Simulation summary

RuTa2NbO8 [Cmmm] | r²SCAN | N(E) within ~0.4 eV of EF 0.188 states/eV per atom
calcite-type VBO3 [R-3c], collinear AFM, moments changing sign from one (0001) plane to the next | optB86b-vdW (remark: doubtful: it includes the strain energy of another functional's geometry) | energy relative to the ferromagnetically initialized configuration 116.9 meV per V atom
Co1 Ni2 Si6 [I4/mmm], uniaxial strain ε = +1% along [100] | GFN1-xTB (tight binding) | E(ε) − E(0) 0.418 meV atom⁻¹ | uniaxial stress (+ tensile, − compressive) 0.973 GPa
O5 Ta2 [C2/m] | PET-OMat-S (machine-learned potential) | V/N 18.6 A^3/atom; vs measured: O5 Ta2 (Pmmm): volume = 12.73 Å³/atom (diffraction)
Al2 Ga1 N3 [Cmc21] | LDA | V/N 10.5 A^3/atom
L10 NiCu [P4/mmm] | PW91 (remark: doubtful) | N(E) within ~0.2 eV of EF 1.211 states/eV per atom
Mg3 P2 [Pn-3m] | PBE | lattice parameter a 6.020 Å | calculated density 2.053 g cm⁻³ | mean nearest-neighbour (NN) spacing 2.607 Å | shortest bond length from P to its first coordination sphere 2.607 Å | distance from P to its farthest first-shell neighbor 2.607 Å; vs measured: a = 5.92 Å (diffraction); Mg3 P2 (Ia-3): density = 2.055 g/cm³
Al1 La1 O6 Sr1 Ti1 [F-43m] | PBEsol | lowest Γ-point phonon frequency excluding acoustic modes (imaginary reported as negative) -134.2 1/cm | average electronic part of the relative permittivity 5.235 | directionally averaged long-wavelength refractive index 2.288 | birefringence n∥ − n⊥ relative to the optic axis 0.000
Mo1 Te8 V2 W1 [P-6m2] | rev-vdW-DF2 | N(E) within ~0.4 eV of EF 0.368 states/eV per atom | near-EF spin polarization -17.85 % | largest on-site spin moment 0.849 μ_B
Rb5AgTe3 [P-62m], at 2 GPa | GLLB-SC | me* 0.35 m₀
O6 Pb1 Sc2 Sn1 [R-3] | PBE (remark: doubtful) | hole eff. mass (directional harmonic avg.) 6.364 m₀
PdNi3Si4 [Pm], +1.2% uniaxial strain along [001] | GFN1-xTB (tight binding) (remark: doubtful: it relaxed to a cell whose proportions differ from the given one's by over 8%) | E(ε) − E(0) 0.522 meV atom⁻¹ | uniaxial stress (+ tensile, − compressive) 0.829 GPa
Cd1 F3 Ge1 H3 [Pmmm] | PBEsol | calculated density 3.526 g cm⁻³ | mean nearest-neighbour (NN) spacing 1.819 Å | lattice parameter a 3.519 Å | lattice parameter b 3.831 Å | cell length c 8.561 Å | mean distance d_avg of the 6 nearest atoms from the Ge site 1.839 Å
Al4 Cd1 Mg1 O8 [F-43m] | r²SCAN | V/N 10.0 A^3/atom
Ni1 P1 S3 [C2/m], +3% (001) biaxial strain | PBE+D3(BJ) | largest on-site spin moment 1.113 μ_B | E(ε) − E(0) 16.69 meV atom⁻¹ | mean in-plane normal stress in the tension-positive convention 4.981 GPa; vs measured: unstrained Ni1 P1 S3 (monoclinic layered honeycomb, C2/m): ordered moment = 1.05 μB (for Ni, quoted from earlier experiment)
FeGa3 [P42/mnm], on the lattice of OsGa3 | r2SCANh | computed VBM–CBM gap 1.14 eV